monoclinic Ti-Bi compound Ti₃Bi [C2/c], Zr substituting for Ti (ZrTi) (10-fold site), on 1 of 24 sublattice sites / r2SCAN / lattice parameter a: 12.02 angstrom / unit-cell parameter b: 10.76 angstrom / c lattice constant: 5.335 angstrom / average distance from the impurity site to the 10 nearest atoms: 2.797 angstrom / relative change in mean atomic volume: 0.700 %
Ti8C5 [R-3m], Rh substituting for Ti (3-fold site), 1 in 16 / MS1 (remark: doubtful: it includes the strain energy of another functional's geometry) / substitution energy: 1.09 eV
CaRu2O6 [P-31m], neutral O vacancy, 27-atom cell / PBEsol+SOC / total spin moment m_s of the cell: 0.073 μB / largest local spin magnetic moment μ_spin: 0.533 μB / max. abs. orbital moment on a single atom: 0.013 μB
2H-CuYO₂(112̄0) slab [P6₃/mmc], 8.8-Å-thick slab / LDA / valence band maximum below the vacuum level: 4.18 eV
rhombohedral iridium nickel silicide (IrNiSi₄) [R3̄m], Zn substituting for Si (ZnSi) (4-fold site), on 1 of 16 sublattice sites / OFR2 / density of states within about 0.4 eV of the Fermi energy: 0.270 states/eV per atom
monoclinic yttrium gallium telluride (Y₂GaTe) [C2/c] / SOGGA / density of states within about 0.4 eV of the Fermi energy: 0.607 states/eV per atom
monoclinic ZnSr₂O₂I₂ [C2/m] / HSE06 / lattice parameter a: 11.69 angstrom / unit-cell parameter b: 4.186 angstrom / c lattice constant: 8.557 angstrom
tetragonal lanthanum cobalt copper carbide (La₂CoCuC) [P4/mmm], Ag substituting for Cu (AgCu), on 1 of 6 sublattice sites / r2SCAN+SOC / density of states within about 0.4 eV of the Fermi energy: 0.555 states/eV per atom
trigonal CsGeO₆I [P312] / r2SCAN / lattice parameter a: 5.042 angstrom / c lattice constant: 6.881 angstrom
tetragonal titanium vanadium silicide (Ti₂VSi₂) [P4/mbm] / r2SCAN (remark: doubtful: two programs disagree under PBEsol) / Im(ñ) at 589 nm: 2.885
Fe3GeTe2 [P63/mmc] / r2SCAN+D3(BJ) / density of states within about 0.4 eV of the Fermi energy: 0.498 states/eV per atom / degree of spin polarisation around E_F: -3.13 % / largest local spin magnetic moment μ_spin: 2.822 μB [measured: ordered moment = 1.625 μB (for Fe, saturation moment per Fe at 0 K)]
orthorhombic Mg-Hf-Ti-Ni compound MgHf₃Ti₂Ni₆ [Immm] / MACE-MPA-0 (machine-learned potential) / bulk elastic modulus: 124 GPa
tetragonal V-Pd compound V₂Pd [P4/nmm], neutral vanadium antisite on the Pd site, calculated in a cell of 24 atoms / r2SCAN (remark: doubtful) / average nearest-neighbor outward relaxation at the defect site: -0.032 angstrom / displacement d_max of the most displaced host atom: 0.076 angstrom
orthorhombic NaNiO₂ (sodium nickel oxide) [Pmmn], (100) surface plane, 8.4-Å-thick slab / r2SCAN+rVV10 / net spin moment: 0.40 Bohr magnetons per atom
tetragonal Ru-Ir-Cu-Al compound Ru₂IrCuAl₂ [P4/mmm], Au substituting for Ru (AuRu), on 1 of 8 sublattice sites / TPSS (remark: doubtful: it includes the strain energy of another functional's geometry) / substitution energy: -0.35 eV
hexagonal lead cadmium selenide (PbCdSe₂) [P6₃mc], (101̄0) surface plane, 11.0-Å-thick slab / HSE06@PBE / computed bandgap energy: 1.96 eV
tetragonal scandium indium aluminum carbide (Sc₂InAlC) [P4/mmm] / HSEsol / density of states within about 0.4 eV of the Fermi energy: 0.154 states/eV per atom / G_VRH: 92.89 GPa / Hill-averaged Young's modulus: 220.4 GPa / C11: 247.9 GPa / C12: 22.26 GPa / C13: 76.54 GPa
tetragonal Co-Ga-Al compound Co₃Ga₂Al [P4/mmm] / PBEsol / heat of formation: -0.43 eV atom⁻¹
tetragonal SnCs₂Br₄I₂(100) slab [I4/mmm], 11.9-Å-thick slab / r2SCAN / valence band maximum below the vacuum level: 6.56 eV
rhombohedral Sb₄Te₃ [R3̄m], Al substituting for Sb (AlSb) (6-fold site), on 1 of 16 sublattice sites / HSE06 / computed energy gap between occupied and unoccupied states: 0.099 eV
orthorhombic molybdenum palladium germanide (MoPd₂Ge₃) [Pmc2₁], neutral Mo antisite on the Pd site (MoPd) (5-fold site), calculated in a cell of 24 atoms / r2SCAN / average nearest-neighbor outward relaxation at the defect site: 0.018 angstrom / displacement d_max of the most displaced host atom: 0.129 angstrom
rhombohedral Ga₇P₆Sb [R3m], neutral P vacancy (VP) (site 4 of 6), 42 atoms per supercell, pure elements as reference / PET-OMat-S (machine-learned potential) / ΔE_f: 3.18 eV
beta-silver gallium oxide(010) slab, 10.6-Å-thick slab / r2SCAN / E_vac − E_CBM: 5.44 eV
tetragonal vanadium tungsten silicide (VWSi₄) [P4/mmm], Ge substituting for Si (Ge_Si) (next to 5 Si, 1 V and 4 W), on 1 of 16 sublattice sites / r2SCAN / density of states within about 0.4 eV of the Fermi energy: 0.291 states/eV per atom
orthorhombic niobium vanadium oxide (NbVO₅) [Pnma], Zr substituting for vanadium (Zr_V), on 1 of 4 sublattice sites / HSE06 (remark: doubtful) / total spin moment m_s of the cell: 0.500 μB / largest local spin magnetic moment μ_spin: 0.245 μB
Hf2AlGe4 [P-4m2], Zn substituting for Al, 25% Zn / PBEsol / density of states within about 0.4 eV of the Fermi energy: 0.291 states/eV per atom
monoclinic gallium vanadium oxide (Ga₂V₂O₇) [C2/m], (010) surface plane, 12.8-Å-thick slab / r2SCAN / net spin moment: 0.18 Bohr magnetons per atom
monoclinic barium copper oxide (Ba₂Cu₂O₃) [C2/m], (100) surface plane, 12.9-Å-thick slab / HSE06 / E_vac − E_CBM: 1.20 eV
SrCuF4 [I4/mcm], O substituting for F, 1 in 16 / vdW-DF-C09 / total spin moment m_s of the cell: 3 μB / largest local spin magnetic moment μ_spin: 0.826 μB
C3Cu2S3 [P-1, triclinic], rhenium atom occupying a sulfur lattice site (site 1 of 3), 1 in every 12 substituted / LDA / density of states within about 0.4 eV of the Fermi energy: 0.307 states/eV per atom
orthorhombic strontium magnesium chromium nitride (SrMg₂CrN₄) [Pmn2₁], (010) surface plane, 11.2-Å-thick slab / r2SCAN / E_vac − E_CBM: 2.65 eV
CoIn4 [Pm-3m] / PET-OMat-S (machine-learned potential) / G_VRH: 21.20 GPa / Hill-averaged Young's modulus: 56.01 GPa / C11: 128.6 GPa / C12: 13.85 GPa / C44: 9.24 GPa / ν_VRH: 0.321